DFT results

| crystal | space group | system | functional | volume per atom [Å3/atom] | lab value |
|---|---|---|---|---|---|
| In4Ga2NPSb4 | Pmm2 | - | HSE | 27.4 | - |
| fcc copper | - | - | r²SCAN | 11.4 | volume = 11.83 Å³/atom (diffraction) |
| ordered Hg$_{0.2}$Zn$_{0.8}$Te | R3m, no. 160 | at 2 GPa | Stillinger-Weber (force field) | 28.3 | - |
| B$_2$Si$_3$GeP$_2$ | C2, no. 5 | - | MACE-MPA-0 (machine-learned potential) | 15.4 | - |
| wurtzite ZnS | P63mc | - | LDA | 19.0 | volume = 19.81 Å³/atom (diffraction) |
| CsKMnF$_2$Cl$_4$ | I$\bar{4}$m2, no. 119 | - | HSE | 27.0 | - |
| MnFe | Pmmn, no. 59 | - | r²SCAN | 10.1 | - |
| monoclinic hafnium dioxide | P2$_1$/c, no. 14 | at 4 GPa | PET-OMAD-S (machine-learned potential) | 11.0 | HfO2 (P21/c) at ambient pressure: volume = 11.53 Å³/atom (diffraction) |
| PdTl2F6 | Fm-3m | -0.75% uniaxial strain along [110] | GGA-PBEsol | 17.2 | - |
| CoAl$_3$ | P4/mmm, no. 123 | - | BEEF-vdW | 14.1 | - |
| Ga$_5$N$_2$As$_3$ | R3m, no. 160 | at 12 GPa | PBEsol+D3 | 16.1 | - |
| Ti$_3$MoIr$_2$ | Cmmm, no. 65 | - | r²SCAN | 15.0 | - |